DFT results

Calculations on monoclinic CdZn2S3 (space group Cc) with r2SCAN meta-GGA yield a formation enthalpy of -0.92 eV/atom.
Calculations on FeCo (space group Fd-3m) with r2SCAN meta-GGA yield a magnetic moment of 2.34 μB per atom. Experiment gives FeCo (Pm-3m) a net moment of 2.42 μB/atom (at room temperature, by vibrating sample magnetometry, on an annealed powder).
With r²SCAN+rVV10, we obtain for trigonal La3N2 (space group P-3m1) a G of 18 GPa and a Young's modulus E of 48 GPa.
Calculations on orthorhombic GaAl4Sb5 (space group Imm2) (atoms: as cut) with G0W0 from r²SCAN yield a calculated G0W0 band gap of 1.78 eV. When Al0.8Ga0.2Sb (alloy, F-43m) is measured, the band gap is 1.49 eV (300 K, cast ingot, p-type 8.6e17 to 2.8e18 cm-3, optical).
With a hydrogen-like model (on r²SCAN's band mass), we obtain for the Tl_Ge defect in rhombohedral SnGe4Te4Se (space group R3m) (remark: a hydrogen-like estimate) a defect acceptor level above the valence band edge of 0.00 eV and a deepest defect level measured from the nearest band edge of 0.00 eV.
Calculations on the (3-1-21) surface of Mo3Se4 (space group R-3) with r2SCAN meta-GGA yield a surface energy γ of 0.40 J m-2.
Calculations on hexagonal LaCu2 (space group P6/mmm) with r2SCAN meta-GGA yield a magnetic moment of 0.00 μB per atom.
With HSE06 hybrid DFT, we obtain for Ge2SiO6 (space group P42/mnm) a formation enthalpy of -2.03 eV/atom.
Calculations on a (130)-oriented surface of orthorhombic Ti3SiN (space group Cmcm) with r2SCAN meta-GGA (remark: on (130), next to Ti) yield a DFT-r2SCAN reaction barrier for H2 dissociation from the adsorbed molecular precursor of 0.06 eV and an E_TS(H2 dissociation, r²SCAN) of -0.48 eV.
With r2SCAN meta-GGA, we obtain for monoclinic BaSrMgSi2O7 (space group P2_1) a G of 46 GPa and a Young's modulus E of 117 GPa.
Calculations on a (100)-oriented surface of orthorhombic Ba3Sb4 (space group Fdd2) with r²SCAN+rVV10 yield a surface energy γ of 0.51 J m-2.
Calculations on monoclinic W2NCl9 (space group P2_1/c) with HSE06 hybrid DFT yield a calculated E_gap of 2.49 eV.